Computed values

NbO6Pb2Zr (Fm-3m, No. 225) by PBEsol (remark: doubtful: it includes the strain energy of another functional's geometry) → formation energy -2.27 eV per atom
CaO6PbZr2 (P4/mmm, No. 123) by LDA (remark: doubtful) → hole mass (harmonic mean over directions) 1.792 m_e
Co6Ge5SnZr (P-6m2, No. 187) by PET-OMat-S (machine-learned potential) → bulk modulus 162 GPa
ordered W0.75Mo0.25S1.25Se0.75 (Pm, No. 6), at 4 GPa by LDA → hole mass (harmonic mean over directions) 0.684 m_e
L12 ScPt3 (Pm-3m) by PBE → density of states within about 0.4 eV of the Fermi level 0.609 states/eV per atom
Na2S4SnSr (I-42m, No. 121) by PBEsol+D3(BJ) (remark: doubtful: it includes the strain energy of another functional's geometry) → formation energy -1.28 eV per atom
N2OSiTi (Cc, No. 9) by PBEsol → formation energy -1.80 eV per atom
ZrI4 (P2/c), at 6 GPa by LDA → hole mass (harmonic mean over directions) 0.383 m_e
C15 Zn2Zr, -1% uniaxial strain along [001] by optB88-vdW → volume 16.3 Å³ per atom [experimental value: unstrained Zn2Zr (Fd-3m): volume 16.86 Å³/atom (diffraction)]
ordered Ge0.125Si0.875C (P3m1, No. 156) by PBE → mean electron effective mass 0.36 electron masses
ordered Cd0.5Hg0.5Se0.5Te0.5 (Pmm2, No. 25), -1% biaxial strain in the (001) plane by Stillinger-Weber (force field) → energy relative to the unstrained cell 1.200 meV/atom, mean in-plane stress, positive in tension -0.627 GPa
CuO2Zn (P3m1, No. 156) by MACE-MPA-0 (machine-learned potential) → formation energy -1.06 eV per atom
Cd2O8SSe (Pm, No. 6) by PBE → shortest distance from O to its first shell of neighbours 1.473 Å, longest distance from O to its first shell of neighbours 1.691 Å
Sn2Pb2CGe3 (R3m) by r2SCAN → volume 27.1 Å³ per atom
ordered Si0.5Ge0.5 (Cm, No. 8), +1.5% uniaxial strain along [100] by GFN1-xTB (tight binding) → energy relative to the unstrained cell 1.538 meV/atom, uniaxial stress, positive in tension 1.420 GPa
ordered Hf0.5Zr0.5Cl3 (P312, No. 149) by PW91 (remark: doubtful: it includes the strain energy of another functional's geometry) → formation energy -1.73 eV per atom
ordered Zr0.25Ti0.75O2 (C2/m, No. 12), at 6 GPa by GFN1-xTB (tight binding) → volume 9.4 Å³ per atom
ordered Mg0.25Cd0.5Hg0.25S (Amm2, No. 38) by PET-MAD-S 1.6 (machine-learned potential) → formation energy -0.89 eV per atom
magnesium titanate (P4mm, No. 99), at 5 GPa by rigid-ion Morse (force field) (remark: doubtful: it relaxed to a cell whose proportions differ from the given one's by over 8%) → volume 11.1 Å³ per atom [experimental value: MgTiO3 (R-3) at ambient pressure: volume 10.26 Å³/atom (diffraction)]
GeSc2Se2Te2 (Imm2), at 4 GPa by MACE-MPA-0 (machine-learned potential) → volume 24.8 Å³ per atom
ordered Sc0.5Al0.5N (P4/mmm, No. 123), +1.5% biaxial strain in the (100) plane by PBE → volume 10.4 Å³ per atom
Cu2ClI (P3m1) by LDA (VWN) → hole mass (harmonic mean over directions) 0.393 m_e
ordered W0.5Mo0.5STe (P-6m2, No. 187), +1% uniaxial strain along [0001], other dimensions held by LDA → energy relative to the unstrained cell 0.262 meV/atom, uniaxial stress, positive in tension 0.517 GPa
ordered AgGa0.5Al0.5O2 (P-3m1, No. 164) by PBEsol (remark: without LO-TO splitting) → highest zone-center phonon frequency 722 cm⁻¹